Formula  Symmetry  System  Theory  Remark  Result  expt.
orthorhombic ZnK2S2  Ibam  -  r²SCAN+rVV10  -  formation energy from the elements -1.27 eV/atom  -
orthorhombic Cu5Pd5Ca2  Pmmm  -  r²SCAN  -  elongation of the Wulff shape 1.08; flatness of the Wulff polyhedron 1.01; area-averaged γ of the equilibrium crystal shape (ECS) 1.40 J m-2; formation energy of a 5-nanometer particle -0.201 eV/atom; equilibrium morphology sphericity 0.97  -
rhombohedral InHf6N  R-3  -  r²SCAN  -  density 12.68 g/cc; energy above the lowest-energy combination of other phases 67 meV atom⁻¹; atomisation energy per atom 6.22 eV/atom; D(EF) 0.74 per eV per atom  -
aragonite calcium carbonate  Pnma  -  HSE06 with spin-orbit coupling where it matters, over all directions  -  conduction-band effective mass 1.02 mₑ  -
monoclinic NiFeSb4(0 0 1) slab  P2/m  -  r²SCAN  -  surface formation energy 0.89 J m-2  -
tetragonal BiPbTl2  P4mm  -  r²SCAN  -  density 10.75 g/cc; energy above the lowest-energy combination of other phases 34 meV atom⁻¹; atomisation energy per atom 2.32 eV/atom; D(EF) 0.36 per eV per atom  -
corundum-type Ta2Mg4O9  P-3c1  -  r²SCAN, at 300 K with vibrations  -  V(300 K) from r2SCAN with phonon contributions 10.90 Å³/atom  volume = 10.82 Å³/atom (diffraction)
tetragonal CuBaTe2  P4/nmm  -  HSE06  -  theoretical Eg 0.00 eV  -
Na2UO4  Pbam  -  HSE06  -  theoretical Eg 3.90 eV  -
In31SbTe32S16  Cm  -  HSEsol  -  formation energy from the elements -0.44 eV/atom  -
rhombohedral BaMg2As2O8  R-3  -  r²SCAN  -  average volume per atom 13.0 Å³/atom  -
monoclinic Ti2PbO6(1 0 -1) slab  C2/m  -  band alignment (HSE06, as a correction to r²SCAN+rVV10)  about 0.3 eV more on a face of like energy  HSE06 valence band offset Ev(rutile TiO2) − Ev(material) -0.14 eV  -
tetragonal Al2SiTe  I-42d  aluminum-site zinc (ZnAl)  the study of a defect (r²SCAN, against HSE06's band edges)  -  ΔHf of the defect at EF = E_VBM + Eg/2 in its most favorable growth limit 0.74 eV  -
tetragonal HgBeSi2P4(1 1 0) slab  I-4  -  r²SCAN  -  surface formation energy 0.89 J m-2  -
orthorhombic GaSc6S4(1 3 0) slab  Cmcm  alternate slab termination  r²SCAN+rVV10  -  surface formation energy 1.28 J m-2  -
Ga2Se3  C2/c  -  HSE06  -  theoretical Eg 2.25 eV  Ga2Se3 (phase not stated): band gap = 1.9 eV
monoclinic Co2Zr6N(0 1 1) slab  P21/c  spin polarization neglected  r²SCAN  -  surface formation energy 1.91 J m-2  -
tetragonal Ti2GeO6  P42/mnm  -  HSE06  -  theoretical minimum direct band gap 2.98 eV  -
orthorhombic BeFeB  Cmcm  -  r²SCAN  -  largest atomic magnetic moment 1.57 μB; volume magnetization μ0M 0.00 T; absolute spin polarisation at the Fermi level 0.00 %; energy gain of the FM state over the most stable alternative spin configuration -31 meV per magnetic atom  -
LaSnO  P4/nmm  (201) surface  r²SCAN+rVV10  -  electron work function 3.12 eV  -
orthorhombic Au3Sb  Pmmn  -  r²SCAN  -  density 14.02 g/cc; energy above the lowest-energy combination of other phases 82 meV atom⁻¹; atomisation energy per atom 3.11 eV/atom; D(EF) 0.33 per eV per atom  -
K2NiF4-type strontium orthotitanate  -  -  the study of doping limits (r²SCAN, against HSE06's band edges)  -  upper limit of the Fermi level under n-type doping, measured down from the CBM -1.49 eV  -
wurtzite boron phosphide  P63mc  -  r²SCAN  -  density 2.97 g/cc; energy above the lowest-energy combination of other phases 14 meV atom⁻¹; atomisation energy per atom 5.26 eV/atom  BP (F-43m): density = 2.9 g/cm³, cohesive energy = 229 kcal/mol (four-coordinate structure)
trigonal Zn7MgO8(10-10) slab  P3m1  -  the study of adsorption in HSE06 (starting from r²SCAN's structures)  -  hybrid-DFT (HSE06) adsorption energy for *H 0.29 eV  -
Cs3Au3Bi2  R-3m  -  r²SCAN+rVV10  -  elastic shear modulus 7 GPa; modulus of elasticity in tension 19 GPa  -
DyPd7Au4  P-1  (-121) surface  RPBE  -  surface formation energy 0.89 J m-2  -
triclinic RhBa12Na15As16  P1  -  r²SCAN+rVV10  -  bulk elastic modulus 36 GPa  -
rhombohedral YbNaS2  R-3m  -  r²SCAN+rVV10  -  bulk elastic modulus 51 GPa  -
triclinic CoTi7C16O48  P-1  -  HSEsol  -  density 2.65 g/cc; energy above the lowest-energy combination of other phases 28 meV atom⁻¹  -
Sr2MgTi3O9  P4/mmm  -  G₀W₀@r²SCAN  -  quasi-particle gap from single-shot GW 3.75 eV  -
tetragonal Bi2SmO4Br  P4/mmm  -  r²SCAN  4f moments left out  total magnetic moment per atom 0.00 μ_B/atom  -
ilmenite CdTiO3  R-3  -  r²SCAN  -  density 5.85 g/cc; energy above the lowest-energy combination of other phases -27 meV atom⁻¹; atomisation energy per atom 5.40 eV/atom  density = 5.8 g/cm³ (ilmenite)